C3H3BrN2 (P21/c): theory against experiment

Volume
- calculated, r²SCAN+rVV10: 12.2 Å³/atom
- expt.: 12.94 Å³/atom (200 K, diffraction)